{"compound": "Cu4SnP10", "space_group": "R3m, No. 160", "method": "MACE-MPA-0 (machine-learned potential)", "volume [Å^3/atom]": 18.2}
{"compound": "SnPtSe4", "system": "2D sheet, +1% biaxial strain in its plane", "method": "DFT (PBEsol)", "ΔE vs. the undeformed cell [meV atom⁻¹]": 2.169, "average in-plane stress (tensile positive) [N/m]": 0.839}
{"compound": "NdCo9Ga4", "space_group": "I4/mcm, No. 140", "method": "DFT (PBE)", "volume [Å^3/atom]": 13.3}
{"compound": "ordered Cd0.5Zn0.5SnO2", "space_group": "P4mm, No. 99", "method": "optB88-vdW", "remark": "doubtful: it includes the strain energy of another functional's geometry", "formation energy from the elements [eV per atom]": -1.21}
{"compound": "AlB5N3Sb3", "space_group": "C2, No. 5", "method": "PET-MAD-S 1.6+D3(BJ) (machine-learned potential)", "formation energy from the elements [eV per atom]": 0.13}
{"compound": "ScTaMn4", "space_group": "P-6m2", "system": "+2.4% biaxial strain in the (0001) plane, other dimensions held", "method": "r²SCAN+rVV10", "density of electronic states g(E) within roughly 0.4 eV on either side of the Fermi level [states/eV per atom]": 1.250}
{"compound": "TaCuAl2", "space_group": "I4/mmm, No. 139", "method": "PET-OMat-S (machine-learned potential)", "elastic stiffness c44 [GPa]": 52.07, "VRH Poisson's ratio": 0.393}
{"compound": "marcasite-type OsP2", "method": "r2SCAN meta-GGA", "theoretical band gap [eV]": 0.91, "measured": "optical gap 1.2 eV (ceramic, 298 K, approximate, sintered sample, diffuse reflectance)"}
{"compound": "hexagonal WO3", "space_group": "P6/mmm, No. 191", "method": "DFT (PBEsol)", "volume [Å^3/atom]": 14.8, "measured": "volume 14.99 Å³/atom (diffraction)"}
{"compound": "dyscrasite (Ag3Sb)", "space_group": "Pmm2, No. 25", "method": "r2SCAN meta-GGA", "lattice parameter a [angstrom]": 3.284, "lattice parameter b [angstrom]": 4.693, "cell parameter along the c axis [angstrom]": 5.119, "D_calc [g/cm3]": 9.374, "mean distance to the closest neighbouring atom [angstrom]": 2.920, "min. Ag–1NN distance [angstrom]": 2.898, "measured": "a = 2.979, b = 4.813, c = 5.215 Å (diffraction, on the paper's own axes), density 9.71 g/cm³ (dyscrasite, measured specific gravity)"}
{"compound": "CdIn2Se4", "space_group": "I-4, No. 82", "system": "on the lattice of ZnIn2Se4", "method": "HSE06@PBE", "theoretical band gap [eV]": 1.58, "measured": "unstrained CdIn2Se4 (β, I-4): band gap 1.3 eV (indirect, absorption edge)"}
{"compound": "Zr5CN4", "space_group": "C2/m, No. 12", "system": "-0.8% biaxial strain in the (100) plane", "method": "DFT (PBEsol)", "density of electronic states g(E) within roughly 0.2 eV on either side of the Fermi level [states/eV per atom]": 0.299, "ΔE vs. the undeformed cell [meV atom⁻¹]": 2.598, "direction-averaged in-plane stress σ_ip (positive for tension) [GPa]": -4.224}
{"compound": "ordered Ga0.5Al0.5As", "space_group": "R3m, No. 160", "system": "-1.6% biaxial strain in the (0001) plane", "method": "r²SCAN+D4", "theoretical E_g (direct) [eV]": 1.599}
{"compound": "BiSb3S6", "system": "2D sheet", "method": "DFT-LDA", "electron effective mass m* [m0]": 0.46}
{"compound": "ordered In0.75Ga0.25Se0.75S0.25", "space_group": "P3m1, No. 156", "system": "+2% biaxial strain in the (0001) plane", "method": "r²SCAN+D3(BJ)", "lattice parameter a [angstrom]": 3.990, "cell parameter along the c axis [angstrom]": 16.41, "D_calc [g/cm3]": 5.014, "mean distance to the closest neighbouring atom [angstrom]": 2.586, "min. In–1NN distance [angstrom]": 2.550, "distance from indium to the furthest atom in its first coordination sphere [angstrom]": 2.791}
{"compound": "GeSi7", "space_group": "Cm", "system": "at 1.5 GPa", "method": "Tersoff (force field)", "wavenumber of the lowest-lying optical phonon at the Brillouin zone centre (negative if imaginary) [1/cm]": 142.6}
{"compound": "WNbO4", "space_group": "Cmmm, No. 65", "system": "+1.5% biaxial strain in the (001) plane", "method": "DFT (PBEsol)", "density of electronic states g(E) within roughly 0.2 eV on either side of the Fermi level [states/eV per atom]": 0.478, "ΔE vs. the undeformed cell [meV atom⁻¹]": 8.756, "direction-averaged in-plane stress σ_ip (positive for tension) [GPa]": 8.113}
{"compound": "WZrTiS6", "system": "2D sheet", "method": "r2SCAN meta-GGA", "work function φ [eV]": 5.62}
{"compound": "TlI", "system": "2D sheet, +1% biaxial strain in its plane", "method": "DFT (PBE)", "electron effective mass m* [m0]": 0.30}
{"compound": "ScCu4Al8", "space_group": "I4/mmm", "method": "DFT (PBE)", "density of electronic states g(E) within roughly 0.4 eV on either side of the Fermi level [states/eV per atom]": 0.297}
{"compound": "ordered PbZr0.5Hf0.5O3", "space_group": "Fm-3m, No. 225", "method": "mBJ", "theoretical E_g (direct) [eV]": 3.565}
{"compound": "Ga3PAs2", "space_group": "Cm, No. 8", "system": "+1% uniaxial strain along [010]", "method": "GFN1-xTB (tight binding)", "volume [Å^3/atom]": 23.6}
{"compound": "TaWMo2P4", "space_group": "Pmm2, No. 25", "method": "vdW-DF-cx", "remark": "doubtful: it includes the strain energy of another functional's geometry", "formation energy from the elements [eV per atom]": -0.69}
{"compound": "CaNi2P2O8", "space_group": "P-3, No. 147", "method": "PBE+U", "volume [Å^3/atom]": 13.6}
{"compound": "InScAl2O6", "space_group": "Cm, No. 8", "method": "r2SCAN meta-GGA", "lattice parameter a [angstrom]": 11.90, "lattice parameter b [angstrom]": 3.118, "cell parameter along the c axis [angstrom]": 5.869, "D_calc [g/cm3]": 4.749, "mean distance to the closest neighbouring atom [angstrom]": 1.880, "angle between the a and c axes of the conventional cell [degrees]": 96.05}
{"compound": "ordered K0.5Li0.5TaO3", "space_group": "Pmm2, No. 25", "method": "DFT (PBE)", "bulk modulus B [GPa]": 150}
{"compound": "B2 MgTl", "space_group": "Pm-3m", "system": "-0.75% biaxial strain in the (001) plane", "method": "PET-MAD-S 1.6 (machine-learned potential)", "remark": "without LO-TO splitting", "highest optical phonon frequency at Γ [1/cm]": 150}
{"compound": "CsK2Mn3F9", "space_group": "P63/mmc", "method": "PBE+U", "volume [Å^3/atom]": 16.6}
{"compound": "Co5Pd3", "space_group": "Pm, No. 6", "system": "-1% biaxial strain in the (100) plane", "method": "DFT (PBEsol)", "distance from palladium to the furthest atom in its first coordination sphere [angstrom]": 2.765, "lattice strain perpendicular to the (100) planes [%]": 0.862}
{"compound": "B1 ZrC", "method": "DFT (PBE)", "remark": "without LO-TO splitting", "highest optical phonon frequency at Γ [1/cm]": 421, "measured": "zone-centre TO phonon 13 THz (zone-centre optical mode, TO and LO not distinguished)"}
{"compound": "Ca3GdAl8", "space_group": "R3m, No. 160", "method": "PBE+U", "volume [Å^3/atom]": 21.2}
{"compound": "RuPtAgAl", "space_group": "F-43m, No. 216", "method": "DFT (PBEsol)", "wavenumber of the lowest-lying optical phonon at the Brillouin zone centre (negative if imaginary) [1/cm]": 137.3}